| Crystal | Space group | System | Theory | Remark | Result | experiment |
|---|---|---|---|---|---|---|
| trigonal Pt5S7Se3 | P3m1 | -0.8% [1-100] uniaxial strain | rev-vdW-DF2 | - | lattice constant a 3.617 Å; lattice constant c 24.97 Å; density 8.391 g/cm³; mean distance to the nearest neighbour 2.436 Å; shortest distance from S to its first shell of neighbours 2.409 Å; longest distance from S to its first shell of neighbours 2.425 Å | - |
| monoclinic ZnHg3Te4 | Cm | - | GGA-PBEsol | - | formation energy -0.17 eV per atom | - |
| rhombohedral Y3Sc3GaN7 | R3m | - | DFT-LDA | - | volume 12.0 Å³ per atom | - |
| CaMg2Bi2 | P-3m1 | - | DFT-LDA | - | hole mass (harmonic mean over directions) 0.110 m_e | hole mass = 0.46 m_e (single crystal, density-of-states mass from room-temperature Seebeck and Hall data) |
| Ge7C | P3m1 | +1.5% shear strain between [0001] and [1-100] | GGA-PBE | - | calculated band gap 0.00 eV | - |
| Al4P2AsSb | Pmm2 | - | GGA-PBE | - | mean electron effective mass 0.28 electron masses | - |
| monoclinic HfVNb2N4 | P2/m | (100) in-plane biaxial strain of -0.8% | r²SCAN | - | density of states within about 0.2 eV of the Fermi level 0.564 states/eV per atom; energy relative to the unstrained cell 1.954 meV/atom; mean in-plane stress, positive in tension -3.439 GPa | - |
| Cs2CuBiCl6 | P4/mmm | - | GGA-PBEsol | - | volume 29.0 Å³ per atom | - |
| monoclinic Ga3Al2P5 | Cm | -3% [100] uniaxial strain | DFT-LDA | - | energy relative to the unstrained cell 8.929 meV/atom; uniaxial stress, positive in tension -4.719 GPa | - |
| TaSnSe4 | - | sheet, uniaxial strain ε_xx = -1.5%, x ∥ shortest lattice vector | GGA-PBE | - | density of states within about 0.2 eV of the Fermi level 0.404 states/eV per atom; energy relative to the unstrained cell 1.321 meV/atom; uniaxial stress, positive in tension -0.751 N/m | - |
| trigonal Ga4TeSeS2 | P3m1 | - | PBE+D3(BJ) | - | mean distance to the nearest neighbour 2.442 Å; lattice constant a 3.767 Å; lattice constant c 15.82 Å; mean distance from the Ga site to its 4 nearest neighbours 2.460 Å | - |
| trigonal Bi3Te2Se | P3m1 | -4.5% [1-100] uniaxial strain | DFT-LDA | - | energy relative to the unstrained cell 11.66 meV/atom; uniaxial stress, positive in tension -2.575 GPa | - |
| MnCoNi6 | P4/mmm | +0.8% biaxial strain in the (001) plane | GGA-PBEsol | - | net magnetic moment 1.09 μB per atom | - |
| rhombohedral Mg2BeZnTe4 | R3m | - | MACE-MPA-0 (machine-learned potential) | - | shear modulus (Hill average) 17.66 GPa; Young's modulus (Hill average) 46.97 GPa; elastic constant C11 71.41 GPa; elastic constant C12 33.25 GPa; elastic constant C13 28.60 GPa; elastic constant C33 91.05 GPa | - |
| tetragonal PbZnTe2 | I4/mcm | pressure: 3 GPa | GGA-PBEsol | - | volume 25.6 Å³ per atom | - |
| CsCl-type RuAl | - | - | GGA-PBE | - | elastic constant C44 123.4 GPa; Poisson's ratio (Hill average) 0.275; longitudinal speed of sound in a polycrystal 6.609 km/s; transverse speed of sound in a polycrystal 3.684 km/s; elastic Debye temperature 511.1 K | Poisson's ratio = 0.28 (polycrystal, experimental column of Table 8) |
| Ni2AgCu3 | Pm | - | EAM (force field) | - | volume 12.7 Å³ per atom | - |
| orthorhombic TiHf2NbO8 | Pmmm | (100) in-plane biaxial strain of +1.2% | GGA-PBEsol | - | volume 11.9 Å³ per atom | - |
| δ-WN | P-6m2 | - | r²SCAN | - | volume 10.3 Å³ per atom | volume = 10.23 Å³/atom (diffraction) |
| monoclinic LuAg2NiO4 | C2/m | - | GGA-PBE | - | mean distance from the Ni site to its 6 nearest neighbours 2.034 Å | - |
| Cu6GaSn | Pmm2 | - | GGA-PBEsol | - | lattice constant a 4.240 Å; lattice constant b 5.339 Å; lattice constant c 4.577 Å; density 9.129 g/cm³; mean distance to the nearest neighbour 2.566 Å | - |
| CuAu-I-type Ga2SbAs | - | biaxially strained by +2.25% in the (100) plane, cell otherwise fixed | r²SCAN | without LO-TO splitting | highest zone-center phonon frequency 232 cm⁻¹ | - |
| ZrI4 | C2/c | - | PBE+D3(BJ) | - | volume 39.3 Å³ per atom | - |
| zinc-blende GaN | - | - | PBE0 | - | calculated band gap 3.37 eV | band gap = 3.3 eV (zincblende, 0 K) |
| tetragonal BVO4 | I-4 | +1.6% [110] uniaxial strain | HSEsol | - | calculated smallest direct gap 4.382 eV | - |
| AsSbSeTe2 | - | sheet | HSE | - | electron affinity 4.21 eV | - |
| monoclinic GeSi2O6 | C2 | (001) in-plane biaxial strain of +0.75% | PBE0@PBE | - | calculated band gap 7.24 eV | - |
| CdHgSTe | P3m1 | - | GGA-PBEsol | - | lowest optical phonon at the zone centre (negative if imaginary) 21.85 cm⁻¹ | - |
| monoclinic ZrTi3O8 | Pm | - | GGA-PBEsol | - | volume 17.5 Å³ per atom | - |
| orthorhombic BiSeBr | Pnma | -0.8% [100] uniaxial strain | DFT-LDA | - | energy relative to the unstrained cell 0.075 meV/atom; uniaxial stress, positive in tension -0.109 GPa | - |
| hexagonal ZnIn2TiN4 | P-6m2 | - | GGA-PBEsol | - | volume 13.1 Å³ per atom | - |
| orthorhombic Fe3CoPt3Ni5 | Pmm2 | - | r²SCAN | doubtful: it includes the strain energy of another functional's geometry | formation energy -0.22 eV per atom | - |